Formula; Symmetry; Theory; Remark; Formation energy per atom [eV per atom]; experiment
MgZnS2; P3m1; RPA@r2SCAN; doubtful: it includes the strain energy of another functional's geometry; -1.43; -
Hf5Al4; P63/mcm; PET-OMat-S (machine-learned potential); -; -0.33; -
Pb2ErNbO6; Fm-3m; PBEsol; -; -2.25; -
Yb4SiSe3; I4/mmm; r2SCAN; doubtful: it includes the strain energy of another functional's geometry; -1.68; -
Ba2NiPtO6; P3m1; PBEsol; -; -1.72; -
MoC; P63/mmc; r2SCAN; -; -0.03; MoC (phase not stated): formation enthalpy -28.5 kJ/mol (298.15 K)
Co3PdNi2; Amm2; r2SCAN; -; 0.02; -
Mo3Cr5; P4/mmm; PBEsol; -; 0.08; -
SnSe2; P63/mmc; rSCAN; doubtful: it includes the strain energy of another functional's geometry; -0.14; SnSe2 (P-3m1): formation enthalpy -120 kJ/mol, or -0.43 eV/atom (298 K, thermochemical tables)
CuGaTe2; Pm; LDA; doubtful: it includes the strain energy of another functional's geometry; -0.11; CuGaTe2 (I-42d): formation enthalpy -168.2 kJ/mol
Ca2Zn3S3Te2; R3m; r2SCAN; -; -1.21; -
Y2CuZn4Ga3; P-4m2; HSE06; -; -0.45; -